DFT results

Formula; Space group; Case; Method; Remark; Result; experiment
CuScSeTe; R3m; -; DFT (r2SCAN); -; mean atomic volume 27.1 Å³/atom; -
C1 Nb3 Sn1; Cmcm; -; PET-OMat-S (machine-learned potential); -; mean atomic volume 16.5 Å³/atom; -
Li9BiSb2; Immm; +1.5% biaxial strain in the (001) plane; mTASK; -; me* 0.39 m_0; -
LiHfCoGe; F-43m; on the lattice of LiHfIrGe; DFT (r2SCAN); -; "largest on-site spin moment 0.000 Bohr magnetons; νH 0.234; polycrystalline P-wave velocity 4.258 km/s; isotropic aggregate VS 2.508 km/s; Debye temperature derived from elastic moduli 335.0 K"; -
B20 MnGe; -; uniaxially strained by -1.5% along [001]; DFT (PBEsol); -; total magnetic moment per atom 0.91 μB/atom; unstrained MnGe (cubic B20 (FeSi type), P213): saturation moment per atom 1 μB (ceramic, high-field magnetisation)
Al1 B4 Mn3; Pmmm; -; RPA@PBEsol; doubtful: it includes the strain energy of another functional's geometry; formation energy per atom -0.34 eV per atom; -
Ir2 Ta1; Cmmm; -; PET-OMat-S (machine-learned potential); -; lowest zone-center optical phonon frequency (negative if imaginary) 62.75 1/cm; -
MnO; Cm; at 8 GPa; PBEsol+SOC; -; "largest on-site spin moment 4.041 Bohr magnetons; largest absolute orbital contribution to an atom's magnetic moment 0.001 Bohr magnetons"; MnO (Fm-3m) at ambient pressure: ordered moment 4.58 μB (for Mn)
BaAgCrTe3; P21/m; no spin; rSCAN; doubtful: it includes the strain energy of another functional's geometry; energy difference ΔE relative to the ferromagnetically initialised solution 2393 meV per Cr atom; -
C4H6I2N2Zn; Cmcm; at 8 GPa; MS1; -; me* 1.06 m_0; -
C14H10; P21; external pressure of 3 GPa; HSE06+D3(BJ); without LO-TO splitting; ω_max(Γ) 3276 1/cm; C14H10 (P21) at ambient pressure: highest zone-centre phonon 3088 cm⁻¹ (295 K, Raman scattering)
O12 Se3 W1; C2; uniaxially strained by -1% along [001]; hybrid DFT (HSE06); -; mean atomic volume 9.5 Å³/atom; -
Ge1 O8 Si1 Ti2; I-4m2; -; DFT (PBEsol); without LO-TO splitting; ω_max(Γ) 975 1/cm; -
Bi2 O2 Pb5; P4/mmm; -; SevenNet-0 (machine-learned potential); doubtful: it relaxed to a cell whose proportions differ from the given one's by over 8%; formation energy per atom -0.33 eV per atom; -
Zr4In2AlGa; Cmmm; -1% biaxial strain in the (001) plane; r2SCAN+D3(BJ); -; mean atomic volume 19.9 Å³/atom; -
Al2 B2 Ru1; P4/mbm; -; DFT (r2SCAN); -; "theoretical density 5.688 g/cm³; mean nearest-neighbour (NN) spacing 2.065 Å; lattice parameter a 5.710 Å; c-axis length 3.164 Å; average Ru-site bond length (4 nearest neighbors) 2.337 Å"; -